Computed values

Compound & Space group & Case & experimental value & Functional & Calculated band gap [eV] \\
\hline
Co4ZnGa3 & R-3m & (10-10) surface, 5.8 Å film & - & HSE06 & 0.00 \\
TaReSi & P-62m & - & TaReSi (Ima2): band gap = 0 eV (a metal, no gap) & HSE06 & 0.00 \\
HfPtNiIn (110) & F-43m & 4.5-Å-thick slab & - & HSE06 & 0.00 \\
Zr2GaN (11-20) & R3m & 9.7-Å-thick slab & - & HISS & 0.00 \\
LaYO3 & R-3 & - & - & HSE06 & 5.55 \\
Mg2Cd2STe3 (010) & Cm & 6.7-Å-thick slab & - & PBEsol & 1.95 \\
FePt2Au & R-3m & (11-20) surface, 4.1 Å film & - & HSE12s & 0.00 \\
Ti2VFe (110) & P4/mmm & 8.3-Å-thick slab & - & HSE03 & 0.00 \\
ZrTiSe2Te2 & Pm & - & - & HISS & 0.00 \\
ScIrPtZn & F-43m & - & - & vdW-DF-cx & 0.00 \\
CaMgCu (110) & P21/c & 8.3-Å-thick slab & - & HSE06 & 0.00 \\
TiAuAl (11-20) & P-6m2 & 6.5-Å-thick slab & - & HSE06 & 0.00 \\
AlGeO3 (11-20) & P-31m & 4.8-Å-thick slab & - & LDA & 2.25 \\
Ta2NbAsP2 (010) & Amm2 & 10.0-Å-thick slab & - & r2SCAN+D3(BJ)-ATM & 0.00 \\
MgZr2In & I4/mmm & - & - & PBEsol & 0.00 \\
Ir5Pt (010) & Cmmm & 11.6-Å-thick slab & - & HSE06 & 0.00 \\
Hf2Au3 (100) & P4/nmm & 3.5-Å-thick slab & - & HSE06 & 0.00 \\
BaCuSe2 & P4/nmm & (001) surface, 9.4 Å film & - & HSE06 & 0.00 \\
CoNi2Al2 & - & (10-11)-cut slab, thickness ≈ 9 Å, indices referred to the ordered cell & - & HSE12s & 0.00 \\
NbNi2 (110) & Cmcm & 7.7-Å-thick slab & - & HSE06 & 0.00 \\
KIrS2 (11-20) & R3m & 16.6-Å-thick slab & - & HSE06 & 1.39 \\
ScRhPtSn & I-4m2 & (100) surface, 6.3 Å film & - & HSE06 & 0.00 \\
rutile IrO2 (101) & - & 10.3-Å-thick slab & bulk IrO2 (rutile, P42/mnm): band gap = 0 eV (metallic, no gap) & EV93 & 0.00 \\
FeAuSb4 (110) & P2/m & 9.4-Å-thick slab & - & MS-PBEl & 0.00 \\